[DFT (PBEsol)] Al₂Ge₄Mn₆Sc in P6̄m2, #187, FM state: volume = 13.5 Å³/atom
[r2SCAN+D4] C14H10In2Cl4O4 in P-1: volume = 13.0 Å³/atom
[HSE06 hybrid DFT] Co₃MnPd₂ in C2/m, #12: volume = 14.0 Å³/atom
[r2SCAN meta-GGA] MoO₅Rh in Amm2, #38, under an applied pressure of 2 GPa: volume = 12.7 Å³/atom
[r2SCAN meta-GGA] ordered MnSe₀.₂Te₀.₈ in I4̄m2, #119, magnetic moments reversed on every other (110) plane: volume = 30.0 Å³/atom
[MACE-MPA-0 (machine-learned potential)] cubic perovskite BaO₃V: volume = 12.9 Å³/atom
[HSE06 hybrid DFT] Bi₂OSr₄ in I4mm, #107: volume = 31.7 Å³/atom
[DFT (PBEsol)] Au₅Ir₄Ni in P4/mmm, #123: volume = 15.1 Å³/atom
[r2SCAN+D3(BJ)] tin ditelluride (SnTe₂) in R3̄m, #166: volume = 31.9 Å³/atom
[DFT (PBEsol)] InGaB2As4 in Cm, at 10 GPa: volume = 17.1 Å³/atom
[HSE06+D3(BJ)] C7H10O5 in P21, at 3 GPa: volume = 7.7 Å³/atom [measured: C7H10O5 (P21) at ambient pressure: volume = 8.64 Å³/atom (293 K, diffraction)]
[PET-MAD-S 1.6 (machine-learned potential)] molybdenum diarsenide (MoAs₂) in C2/m, #12: volume = 17.2 Å³/atom [measured: MoAs2 (C2): volume = 16.77 Å³/atom (diffraction)]
[BEEF-vdW] Ca₃NSb₂Sc in Immm, #71: volume = 24.8 Å³/atom
[r2SCAN meta-GGA] Bi2RuTiO6 in R-3m: volume = 12.8 Å³/atom
[r2SCAN meta-GGA] MgCdHg2Se4 in I-42m: volume = 28.6 Å³/atom
[r2SCAN meta-GGA] CuPo₂Rb₂ in Ibam, #72, (001) in-plane biaxial strain of +1.5%: volume = 41.3 Å³/atom
[DFT (PBEsol)] Co₃FeMnNi₃ in P4mm, #99, (001) in-plane biaxial strain of +1.2%: volume = 10.7 Å³/atom
[DFT (PBEsol)] platinum monogermanide (PtGe) in P6̄m2, #187: volume = 18.2 Å³/atom [measured: PtGe (Pnma): volume = 16.14 Å³/atom (diffraction)]
[SevenNet-l3i5 (machine-learned potential)] ZnGeP2 in Pmm2: volume = 20.4 Å³/atom [measured: ZnGeP2 (I-42d): volume = 20.05 Å³/atom (diffraction)]
[r2SCAN meta-GGA] NbRuSi in Pnma, #62: volume = 14.7 Å³/atom
[HSE06+D3] C10H4Cl2N4S4 in P21/c: volume = 14.7 Å³/atom [measured: volume = 14.43 Å³/atom (293 K, diffraction)]
[r2SCAN meta-GGA] BaCu₂P₂ in P4/nmm, #129, (001) in-plane biaxial strain of -1.5%: volume = 18.0 Å³/atom
[PET-MAD-S 1.6 (machine-learned potential)] kyanite (Al2SiO5) in P-1: volume = 9.2 Å³/atom [measured: volume = 9.19 Å³/atom (diffraction)]
[r2SCAN meta-GGA] AuOSY in Cmme, #67: volume = 17.6 Å³/atom